{"formula": "Al2SbP", "sg": "I-42d", "xc": "hybrid DFT (HSE06)", "theoretical VBM–CBM gap [eV]": 1.35}
{"formula": "AgAlO2", "sg": "P63/mmc", "case": "+2.25% shear strain between [0001] and [11-20]", "xc": "hybrid DFT (HSE06)", "average electron effective mass [m₀]": 0.51}
{"formula": "La1 Ni1 O3", "sg": "Imma", "xc": "DFT (r2SCAN)", "mean atomic volume [A^3/atom]": 11.1, "observed": "La1 Ni1 O3 (R-3c): volume 11.25 Å³/atom (diffraction)"}
{"formula": "Pt3Cu5", "sg": "Cmmm", "xc": "OFR2", "DOS near EF (about ±0.2 eV) [states/eV per atom]": 0.580}
{"formula": "Hf3 Ni1 O1", "sg": "Cmcm", "xc": "HISS", "theoretical VBM–CBM gap [eV]": 0.00}
{"formula": "As1 In1 S2", "sg": "R-3m", "xc": "hybrid DFT (HSE06)", "DOS near EF (about ±0.2 eV) [states/eV per atom]": 0.159, "average band velocity magnitude at EF [10⁵ m/s]": 9.496}
{"formula": "Cr3 Ga4 Mn1", "sg": "P4/mmm", "xc": "vdW-DF-cx+SOC", "total magnetic moment per atom [μB per atom]": 1.19}
{"formula": "Cd1 K1 Na1 S4 Sn1", "sg": "I-4", "case": "100% unlike-species pairs, I-4 ordering", "xc": "hybrid DFT (HSE06)", "theoretical VBM–CBM gap [eV]": 3.07}
{"formula": "Co1 Mo1 Si4", "sg": "R-3m", "xc": "SCAN", "theoretical VBM–CBM gap [eV]": 0.00}
{"formula": "B3 N4 Sc1", "sg": "P-43m", "case": "ordered, space group P-42m", "xc": "OFR2", "mean atomic volume [A^3/atom]": 7.9}
{"formula": "Al1 Mn4 Ti1", "sg": "F-43m", "xc": "SG4", "reflectance R at λ = 589 nm [%]": 70.00, "n(589 nm)": 3.301, "extinction coefficient κ (λ = 589 nm)": 5.051, "n(193 nm)": 1.035, "extinction coefficient κ (λ = 193 nm)": 2.149}
{"formula": "Ca1 Cu2 Si2", "sg": "I4/mmm", "xc": "PET-MAD-S 1.6 (machine-learned potential)", "ΔHf [eV per atom]": -0.43}
{"formula": "Cu1 Ga2 Te4", "sg": "P-42m", "xc": "PET-MAD-S 1.6 (machine-learned potential)", "mean atomic volume [A^3/atom]": 29.5}
{"formula": "KAuPSe3", "sg": "C2/m", "xc": "MACE-MPA-0 (machine-learned potential)", "mean atomic volume [A^3/atom]": 28.3}
{"formula": "Bi3 O16 Sb1 V4", "sg": "P2", "case": "under biaxial strain of +1.6% in the (100) plane", "xc": "vdW-DF-C09", "average electron effective mass [m₀]": 1.43}
{"formula": "W4Cr9", "sg": "R-3m", "case": "-0.8% biaxial strain in the (0001) plane", "xc": "DFT-PBEsol", "DOS near EF (about ±0.4 eV) [states/eV per atom]": 1.103, "E(ε) − E(0) [meV/atom]": 2.671, "average in-plane stress (σxx + σyy)/2 (tensile > 0) [GPa]": -4.205}